WRu3CoSi5 in P4mm, +2.4% biaxial strain in the (001) plane, other dimensions held | HSE06 | calculated bandgap: 0.00 eV
CaMo2O5 in Pmmn | BEEF-vdW | mean density of states in a window of roughly ±0.4 eV centred on E$_{F}$: 0.434 states/eV per atom
Ba$_{4}$Bi$_{2}$Se (barium bismuth selenide) in No. 139 | MACE-MPA-0+D3(BJ) (machine-learned potential) | formation energy from the elements: -1.08 eV/atom
RbKCu4Cl4I2 in Pm | HSE06 | calculated bandgap: 3.46 eV
TiC (titanium carbide) in No. 194, pressurized to 6 GPa | rMS-RPBEl | mean density of states in a window of roughly ±0.2 eV centred on E$_{F}$: 0.245 states/eV per atom | average Fermi velocity: 4.486 10⁵ m/s
BaTiO3 in P63/mmc | HSE06 | volume per atom: 14.7 A^3/atom; vs observed: BaTiO3 (R3m): volume 12.84 Å³/atom (diffraction)
UCo2Ge2 in P4/mmm | r2SCAN (remark: doubtful) | mean density of states in a window of roughly ±0.4 eV centred on E$_{F}$: 0.669 states/eV per atom | spin polarization around the Fermi energy: 23.54 % | maximum spin magnetic moment on a single atom: 2.344 μB
V2PdSi2 in P4/mbm, -2.25% biaxial strain in the (001) plane | r2SCAN | lattice parameter along the a axis: 6.116 Å | lattice parameter c: 3.504 Å | D$_{calc}$: 6.701 g/cm3 | mean distance to the closest neighbouring atom: 2.378 Å | minimum first-shell distance around Pd: 2.391 Å | maximum distance from Pd to its first-shell neighbors: 2.391 Å
MoSi$_{3}$C$_{4}$ in No. 42, atomic ordering with Aem2 symmetry | MACE-MPA-0 (machine-learned potential) | energy relative to the Pmm2 ordering: 81.83 meV atom⁻¹
Cs$_{2}$I$_{3}$Br in No. 12 | PBEsol (remark: doubtful) | harmonic average of the effective mass of holes over crystal directions: 1.843 mₑ
Nb3Fe2Ni in I4/mmm | r2SCAN (remark: doubtful) | mean density of states in a window of roughly ±0.4 eV centred on E$_{F}$: 0.928 states/eV per atom | spin polarization around the Fermi energy: 28.29 % | maximum spin magnetic moment on a single atom: 2.071 μB
CH$_{6}$N$_{4}$O$_{4}$ in No. 14, pressurized to 8 GPa | rVV10 | harmonic average of the effective mass of holes over crystal directions: 2.269 mₑ